Tl2Hg3Te4 (space group C2/c)
functional: optB88-vdW
formation energy: -0.2 eV/atom

beta-yttrium fluoride
functional: rVV10
formation energy: -4.3 eV/atom
experimental value: formation enthalpy = -1718.8 kJ/mol (298 K)

face-centered cubic palladium
functional: B3LYP
lattice constant a: 3.991 Å
experimental value: a = 3.89 Å (fcc, 298 K)

celestine (strontium sulfate) (space group Pnma)
functional: HSE06+D3
remark: of the electrons alone, at long wavelengths
refractive index: 1.62
birefringence: 0.0105
experimental value: refractive index = 1.622 (celestine), size of the birefringence = 0.009 (celestine, at 589 nm, gamma minus alpha)

YCl3 (yttrium chloride) (space group C2/m)
functional: PET-MAD (a learned potential that was trained on r2SCAN), at its own relaxed structure and not DFT's
volume: 32 Å³/atom
experimental value: volume = 31.05 Å³/atom (diffraction)

LaIn3 (space group Pm-3m)
functional: LAK
lattice constant a: 4.887 Å
experimental value: a = 4.739 Å

IrGe (space group Pnma)
functional: hybrid DFT (HSE06)
lattice constant a: 5.551 Å
lattice constant b: 3.599 Å
lattice constant c: 6.184 Å
experimental value: a = 5.605, b = 3.484, c = 6.296 Å (orthorhombic MnP-type, Pnma setting, single crystal X-ray diffraction, on the paper's own axes)

calcite-type manganese carbonate
functional: LAK
elastic constant C33: 130 GPa
elastic constant C44: 43.1 GPa
elastic constant C66: 62.2 GPa
experimental value: C33 = 133 GPa (Brillouin scattering), C44 = 44.5 GPa (Brillouin scattering), C66 = 66 GPa (Brillouin scattering)

carobbiite (potassium fluoride), r2SCAN-optimized structure
functional: HISS
calculated least direct gap: 9.41 eV
experimental value: band gap = 10.7 eV (rocksalt)

KAsSe2 (space group Cc)
functional: DFT-PBE
calculated least direct gap: 1.67 eV

α-alane (aluminum hydride)
functional: hybrid DFT (HSE06)
lattice constant a: 4.407 Å
lattice constant c: 11.729 Å
experimental value: a = 4.449, c = 11.804 Å (powder)

MnSn2 (manganese distannide) (space group I4/mcm)
functional: MACE-MPA-0 (a learned potential that was trained on PBE), at its own relaxed structure and not DFT's
formation energy: 0.0 eV/atom
experimental value: formation enthalpy = -27.4 kJ/mol, or -0.0947 eV/atom (tetragonal, 298 K)

KH3Se2O6 (potassium trihydrogen selenite) (space group Pbcn)
functional: vdW-DF3-opt2
formation energy: -1.1 eV/atom
experimental value: formation enthalpy = -1329.1 kJ/mol (polycrystal, 298.15 K, solution calorimetry)

L12 ErPt3
functional: B3LYP
volume: 18 Å³/atom
experimental value: volume = 16.63 Å³/atom (diffraction)

CsInTe2 (space group C2/c), on the r2SCAN+rVV10 structure
functional: G₀W₀@HSE06
calculated least direct gap: 2.94 eV

rock-salt RbBr (space group Fm-3m)
functional: r2SCAN+D4
bulk modulus: 15 GPa
experimental value: bulk modulus = 13 GPa (NaCl structure, 298 K, adiabatic)